Simulation summary

monoclinic aluminum niobate
functional: r2SCAN
average volume per atom: 11.7 A^3/atom

In4N3P (P3m1)
functional: r2SCAN
average volume per atom: 17.8 A^3/atom

HfTiSn2C4 (P3m1)
functional: r2SCAN
average volume per atom: 15.3 A^3/atom

TaFe2Ni (P4/mmm), at 2.5 gigapascals
functional: PBEsol
average volume per atom: 11.9 A^3/atom

Sc2AlN3 (Immm), -1.5% strain applied along the [001] axis
functional: HSE06
average volume per atom: 10.3 A^3/atom

Ag2CdGeSe2Te2 (C2), -0.5% strain applied along the [010] axis
functional: PBEsol
average volume per atom: 28.2 A^3/atom

Sn2PbSi (R3m)
functional: MS1
average volume per atom: 32.5 A^3/atom

Au2Ni3Sn2 (R-3m)
functional: HISS+SOC
average volume per atom: 15.3 A^3/atom

AlNiP (P4/nmm)
functional: OFR2
average volume per atom: 13.1 A^3/atom

ScPt2Cu (I4/mmm)
functional: r²SCAN+SOC
average volume per atom: 15.2 A^3/atom

Na4Be4As3P (Imm2)
functional: PBEsol
average volume per atom: 18.1 A^3/atom

TeBr3 (Cm), at 0.5 GPa
functional: SCAN+rVV10
average volume per atom: 32.6 A^3/atom

Ag3NiIn2 (Pm)
functional: r2SCAN
average volume per atom: 17.5 A^3/atom

NdGeBi (Cmcm)
functional: SevenNet-l3i5 (machine-learned potential)
average volume per atom: 28.0 A^3/atom

V2In (I4/mmm), -1% equibiaxial strain in (001)
functional: PBEsol
average volume per atom: 15.4 A^3/atom

Ru2ZnAl3 (Cmmm)
functional: SevenNet-l3i5 (machine-learned potential)
average volume per atom: 13.9 A^3/atom

RbBa2TaO5 (Immm), +0.8% biaxial strain in the (010) plane
functional: r2SCAN
average volume per atom: 18.0 A^3/atom

Mg4CuZn (I422)
functional: N12
average volume per atom: 18.3 A^3/atom

SbAl3P4 (P3m1)
functional: r2SCAN
average volume per atom: 22.9 A^3/atom

chlorotrifluoromethane (CClF3) (Cmc21), at 4 gigapascals
functional: BLYP+D3(BJ)
average volume per atom: 12.8 A^3/atom

HfTiV2Ge2 (I4mm)
functional: PBEsol
average volume per atom: 15.4 A^3/atom

Ga4BAs5 (R3m), -1% strain applied along the [11-20] axis
functional: r²SCAN+D4
average volume per atom: 20.6 A^3/atom

bcc SF6 (Im-3m), at 8 GPa
functional: rVV10
average volume per atom: 11.1 A^3/atom
experiment: SF6 (C2/m) at ambient pressure: volume = 12.64 Å³/atom (diffraction)

KMgAgTe2 (I-4m2)
functional: PBEsol
average volume per atom: 29.7 A^3/atom

WCu4Al3 (P4/mmm)
functional: r2SCAN
average volume per atom: 13.0 A^3/atom

In3Ga2Al2P7 (R3m)
functional: r2SCAN
average volume per atom: 22.6 A^3/atom

AuCuHgSnS4 (I-4)
functional: r2SCAN
average volume per atom: 22.7 A^3/atom

aluminum phosphate (AlPO4) (I-4)
functional: r2SCAN
average volume per atom: 15.4 A^3/atom
experiment: volume = 12.94 Å³/atom (diffraction)

YNi4In (F-43m)
functional: LDA
average volume per atom: 13.5 A^3/atom

Bi2O2S (Fmmm)
functional: MACE-MPA-0 (machine-learned potential)
average volume per atom: 17.9 A^3/atom

Sr4GeTeI2 (P2/m), -1.5% strain applied along the [100] axis
functional: rev-vdW-DF2
average volume per atom: 38.2 A^3/atom

Sc2CuGa3 (Pmm2)
functional: BEEF-vdW
average volume per atom: 17.5 A^3/atom